## (NSF3)15(NTeF3) in Cm
HSE06+D3 results
formation enthalpy: -0.84 eV atom⁻¹

## BaSi₆N₈ in Imm2
HSE06 results
calculated direct gap Eg^dir: 4.94 eV

## ScRh4In3 in I4/mmm, (116) surface
r2SCAN results
vacuum work function: 4.29 eV

## Li₄Bi₂O₅ in P-1
r2SCAN results
net magnetic moment μ: 0.00 μ_B/atom

## TlSO₃F in Pnma, start: r²SCAN
G0W0 from r²SCAN results
minimum direct G0W0 band gap (r2SCAN starting point): 7.98 eV
minimum direct gap minus fundamental gap from G0W0 on top of r2SCAN: 0.00 eV

## AgCu₇P₈N₁₆ in I-4, (101) slab
r2SCAN results
remark: may be polar
surface energy γ: 1.61 J m-2

## BaSrZnWO₆ in F-43m
a hybrid's calculation of manganese's light (HSE06 ΔSCF on r²SCAN+U's structure, scaled to measurement) results
emission energy Eem of Mn²⁺: 1.417 eV

## Hf₂NbC₂ in C2/c, (10-1) slab
r2SCAN results
vacuum work function: 3.58 eV

## Rb₂HgSiSe₄ in I-42m, (100) slab
r2SCAN results
surface energy γ: 0.22 J m-2

## HoPdAs in Pnma
r2SCAN results
modulus of rigidity: 57 GPa
Young's modulus (Y): 147 GPa

## SrHgSiS₄ in Ama2
PBEsol ΔSCF, scaled to measurement results
estimated E_abs (Ce³⁺, lowest 4f→5d): 3.26 eV

## PmAg₃Te₃ in R-3, (11-26) slab
r2SCAN results
surface energy γ: 0.34 J m-2

## alpha-MnMoO4-type CrVO4 in C2/m, (110) surface
r²SCAN+U results
H adsorption energy at an anion site: -0.35 eV

## Co3Al3Si in R-3m
r2SCAN results
formation enthalpy: -0.41 eV atom⁻¹

## ordered Ba₀.₈₇₅Ca₀.₁₂₅WO₄ in I-4
r²SCAN, harmonic results
softest optical mode frequency at the Γ point (r2SCAN, negative for an unstable mode): 38 cm^-1
largest vibrational wavenumber at the Brillouin-zone centre (r2SCAN, LO shift omitted): 943 cm^-1
lowest r2SCAN phonon frequency at zone-boundary points q = G/2 (negative if imaginary): 23 cm^-1
phonon ω_min (r2SCAN, negative if imaginary, else 0): 0 cm^-1
maximum phonon energy ħω_max (r²SCAN): 943 cm^-1
average phonon frequency ⟨ω⟩ calculated with r2SCAN: 343 cm^-1

## Li₂FeGaO₄ in P2/m
HSE06 results
calculated direct gap Eg^dir: 3.08 eV

## Mn₂RhTe₆ in P-31m
r²SCAN+rVV10 results
net magnetic moment μ: 0.00 μ_B/atom

## MgCdTe2 in P-4m2
G0W0 with spin-orbit coupling results
calculated band gap Eg: 2.59 eV

## V₂GaN in P6₃/mmc, (10-10) slab
r²SCAN+rVV10 results
vacuum work function: 3.99 eV

## chalcopyrite MgSnAs₂, (110) slab
r2SCAN results
remark: on (110), next to As and Mg
r2SCAN E_act for H₂_ads dissociation: 1.09 eV
r2SCAN activation energy for H₂ dissociation from the gas phase: 0.984 eV
H₂ dissociated-state energy with the fragments next to each other (r2SCAN meta-GGA): 0.77 eV
r2SCAN TS energy for H₂ dissociation relative to the gas-phase molecule and clean surface: 0.98 eV

## Ag₁₆Cu₈OsO₄(PO₄)₇ in P1
r²SCANh results
calculated band gap Eg: 1.21 eV

## Na₆HgBi₅ in Cmmm
r²SCAN+rVV10 results
bulk modulus: 31 GPa

## InGa2As3 in Cc, Sr on In's site
the study of a defect (r²SCAN+rVV10, against HSE06's band edges) results
defect formation energy E_f (EF at midgap, most favorable chemical potentials): 2.48 eV
mid-gap defect formation energy minimised over sites and allowed chemical potentials: 2.48 eV

## Sc3Si in P42/n
r2SCAN results
remark: the magnetic order is undecided
net magnetic moment μ: 0.31 μ_B/atom

## BaCo₂Si₂ in I4/mmm, (001) slab, without spin polarization
r2SCAN results
vacuum work function: 1.66 eV

## MgSiSbP in I2₁2₁2₁
r²SCANh results
formation enthalpy: -0.28 eV atom⁻¹

## SrCaMg(BO₃)₂ in Cm
HSE06 results
formation enthalpy: -2.89 eV atom⁻¹

## SmZn₃P₃ in P6₃/mmc
HSE06 with spin-orbit coupling where it matters, at 300 K results
remark: without spin-orbit coupling
hole density-of-states effective mass (HSE06): 0.69 m₀

## Ba3Ge5 in Cmcm, compare: mixture
PBEsol results
Eg (PBEsol): 0.00 eV

## ordered K₀.₅Na₁.₅Al₂S₃ in C2/m
r²SCAN+rVV10 results
ρ: 2.23 g/cc
energy relative to competing phases: 27 meV/atom
crystal binding energy relative to isolated atoms: 3.99 eV atom⁻¹

## Hg₇Tl₅ in C2/m
r²SCAN+rVV10 results
ρ: 12.61 g/cc
energy relative to competing phases: 10 meV/atom
crystal binding energy relative to isolated atoms: 1.43 eV atom⁻¹
DOS(EF): 0.40 per eV per atom

## Co5Ni7 in P4/mmm, neutral Ni vacancy
r2SCAN results
vacancy-induced change in total magnetic moment: -0.33 Bohr magnetons